First-principles data

Formula, Space group, expt., Theory, Result
ordered Na0.5Li0.5TaO3, R3, -, HSE06, theoretical Eg 4.37 eV
MgCr2O4, I41/amd, "ordered moment 2.08 μB (for Cr, neutron diffraction)", r2SCAN+rVV10, highest spin moment of any atom 2.411 μB